Computed values

formula  space group  system  functional  remark  result  experiment
Zn5In2S8  I-4m2  -  HSE06  -  calculated E_gap 2.7 eV  Zn5In2S8 (hexagonal): band gap = 2.84 eV
ZrTiSe4  P2/m  -3% uniaxial strain along [010]  mBEEF  -  electronic density of states near the Fermi level (within about 0.2 eV) 0.096 states/eV per atom  -
Zn7S2Se2Te3  No. 12  -  r2SCAN  without LO-TO splitting  highest phonon wavenumber at q = 0 (without LO–TO splitting) 250 1/cm  -
Zn3Se2S  No. 36  -  r2SCAN  -  crystal density 4.940 g/cm³; average nearest-neighbour interatomic distance 2.375 Å; a-axis length 11.81 Å; b 6.812 Å; unit cell dimension c 6.455 Å; mean S–neighbor distance (4 nearest neighbors) 2.339 Å  -
SrLu2S4  No. 227  -  PBEsol  -  low-frequency dielectric constant 13  -
NaY2AgSe4  No. 10  P = 2 GPa  HSE06  -  calculated E_gap 2.4 eV  -
CaTe  No. 221  -  GW (G₀W₀@HSE06)  -  calculated min. direct gap 0.924 eV  -
TiWSi2O8  No. 44  -  MACE-MPA-0 (machine-learned potential)  -  polycrystalline shear modulus in the Voigt-Reuss-Hill approximation 108.4 GPa; Young's modulus (Voigt–Reuss–Hill average) 281.4 GPa; maximum phonon frequency at Γ (simulation cell) 835.6 1/cm; VRH Poisson's ratio 0.298; polycrystalline P-wave velocity 7.968 km/s; transverse sound velocity v_t of the polycrystalline aggregate 4.272 km/s  -
Si5Sn  No. 156  -  HSE06  -  elastic constant C13 38.05 GPa; elastic constant C33 182.5 GPa; elastic constant C44 51.40 GPa; VRH Poisson's ratio 0.222; empirical-model Hv 8.686 GPa; polycrystalline P-wave velocity 7.069 km/s  -
chalcopyrite ZnGeAs2  No. 122  P = 2 GPa  HSE06  -  average volume per atom 22 Å3/atom  ZnGeAs2 (I-42d) at ambient pressure: volume = 22.40 Å³/atom (diffraction)
K2LiAs  No. 160  -  PET-MAD-S 1.6 (machine-learned potential)  -  bulk modulus B 13 GPa  -
ordered Ta2.5Nb0.5Si  No. 115  -  PBEsol  -  average volume per atom 16 Å3/atom  -